Calculated properties

- AuV [Pm-3m]: PET-OMat-S (machine-learned potential) V/N 16.5 A^3/atom
- C<sub>5</sub>H<sub>10</sub>N<sub>2</sub>O<sub>6</sub> [P2<sub>1</sub>]: rVV10 V/N 8.8 A^3/atom [experiment: volume = 9.01 Å³/atom (80 K, diffraction)]
- ZnMo<sub>2</sub>C [R-3m]: vdW-DF V/N 13.9 A^3/atom
- Cd<sub>5</sub>Se<sub>3</sub>Te<sub>2</sub> [C2/m], external pressure of 1.5 GPa: DFT-PBEsol V/N 23.8 A^3/atom
- Si7C6Ge [R3m]: rev-vdW-DF2 V/N 12.2 A^3/atom
- InLaCl<sub>6</sub> [C2/c]: MACE-MPA-0+D3(BJ) (machine-learned potential) V/N 30.3 A^3/atom
- VSi2 [Pnma]: DFT (r2SCAN) V/N 13.4 A^3/atom [experiment: VSi2 (P6422): volume = 12.82 Å³/atom (diffraction)]
- Ni<sub>3</sub>LuSi<sub>2</sub> [P6/mmm]: PET-OMAD-S (machine-learned potential) V/N 13.2 A^3/atom